First-principles data

| compound | space group | system | theory | remark | result | lab value |
|---|---|---|---|---|---|---|
| Sn | Imma | - | MACE-MPA-0 (machine-learned potential) | doubtful | V/N 28 Å³/atom | Sn (I41/amd): volume 27.06 Å³/atom (298 K, diffraction) |
| Ge2SiN4 | P2_1/m | - | PBE0@PBE | - | theoretical Eg^dir 5.243 eV | - |
| W3Mn | Pm-3n | - | MACE-MPA-0 (machine-learned potential) | - | Voigt–Reuss–Hill shear modulus 79.03 GPa; Hill-averaged Young's modulus 195.7 GPa; elastic stiffness constant C11 277.1 GPa; elastic stiffness constant C12 48.45 GPa; elastic stiffness constant C44 61.48 GPa; ν_VRH 0.238 | - |
| Sr2BiTaO6 | Amm2 | at 1.5 GPa | DFT-r2SCAN | - | theoretical bandgap energy 1.5 eV | - |
| YAlN2 | P3m1 | - | DFT-PBE | - | V/N 14 Å³/atom | - |
| AgAuCuIn | P3m1 | - | PET-MAD-S 1.6 (machine-learned potential) | - | B0 95 GPa | - |
| MgCd2Hg3Se6 | P3m1 | uniaxial strain ε = +2% along [1-100] | DFT-PBEsol | - | unit-cell edge length a 4.368 Å; c-axis lattice parameter 20.92 Å; ρ_calc 6.466 g/cm³; avg. NN distance rNN 2.631 Å; shortest Se nearest-neighbour distance 2.584 Å; maximum distance from Se to its first-shell neighbors 2.670 Å | - |
| Rb3MnGe2O7 | C2/c | - | PBE+U | - | E_form -2.1 eV/atom | - |
| Ga3Al3P4As2 | Pmm2 | - | SevenNet-l3i5 (machine-learned potential) | - | Voigt–Reuss–Hill shear modulus 36.90 GPa; Hill-averaged Young's modulus 95.07 GPa | - |
| ZrWN2 | Pmm2 | - | DFT (LDA) | - | density of states within about 0.2 eV of the Fermi energy 0.084 states/eV per atom | - |
| Pt4SSe4Te3 | P3m1 | - | DFT-r2SCAN | doubtful: it includes the strain energy of another functional's geometry | E_form -0.4 eV/atom | - |
| Li4CuAsF3 | P6/mmm | +1.5% uniaxial strain along [0001] | PET-OMat-S (machine-learned potential) | - | E_strain 0.764 meV/atom; longitudinal stress in uniaxial tension (+) or compression (−) 1.217 GPa | - |